| Compound | Symmetry | Case | Method | Remark | Result | lab value |
|---|---|---|---|---|---|---|
| orthorhombic MnInO4F2 (001) | Cmme, #67 | - | r²SCAN+rVV10 | the crystal distorts in a learned potential | E_vac − E_VBM (semilocal DFT) 9.02 eV; depth of the conduction band minimum below the vacuum level in semilocal DFT 6.85 eV | - |
| VSbO4 | C2/c | - | r²SCAN+D4 | - | ΔH_f -2.05 eV atom⁻¹ | - |
| HgCd3TeSe3 | R3m | - | r²SCAN+rVV10 | - | shear modulus of elasticity 14 GPa; Young's modulus (Y) 37 GPa | - |
| NiSi2 | Fm-3m | (111) surface, no spin | r2SCAN meta-GGA | - | work function Φ 4.66 eV | NiSi2 (Fm-3m): work function 5.03 eV |
| trigonal Zn5I2O12 | P312, #149 | - | r2SCAN meta-GGA | - | total magnetic moment per atom 0.00 μB per atom | - |
| LiBaBeO(BO3) | P31c | - | r2SCAN meta-GGA | - | shear modulus of elasticity 50.4 GPa; Young's modulus (Y) 130 GPa | - |
| La3Si6N11 | P4bm | - | HSE06 hybrid DFT | - | atomic volume 12.5 Å³ per atom | volume 12.59 Å³/atom (293 K, diffraction) |
| cubic In2Ge2O7 | - | - | HSE06 hybrid DFT | - | computed E_g^dir 3.16 eV; computed band gap in the presence of spin-orbit coupling 3.14 eV | In2Ge2O7 (C2/m): band gap 4.43 eV |
| tetragonal RbSc2OTe2 | P4/mmm, #123 | - | r2SCAN meta-GGA | - | ΔH_f -2.04 eV atom⁻¹ | - |
| orthorhombic Lu2Cu2O5 | Pna2_1, #33 | - | r²SCAN+U+rVV10 | - | computed band-gap energy 2.07 eV | - |
| hexagonal BaHfTe2 (10-11) | P6_3/mmc, #194 | - | r²SCAN+rVV10 | - | specific surface energy 0.51 J/m^2 | - |
| cubic Mn | I-43m, #217 | - | r2SCAN meta-GGA | - | total magnetic moment per atom 0.37 μB per atom | - |
| LuInS2 | R-3m | neutral S vacancy | r²SCAN+rVV10 | - | change in total cell magnetization due to one vacancy 0.00 μ_B | - |
| tetragonal Ba2AcSF5 | P4/nmm, #129 | - | SCAN | - | theoretical density 5.81 g/cm³ | - |
| CdZnGe2P4 | I-4 | - | r2SCAN meta-GGA | - | atomic volume 21.2 Å³ per atom | - |
| BaCaSiO4 | Pnma | - | an estimate of Ce³⁺'s light (PBEsol ΔSCF and a learned potential's force constants, scaled to measurement) | - | estimated Ce³⁺ 5d–4f photoluminescence (PL) energy 2.94 eV | - |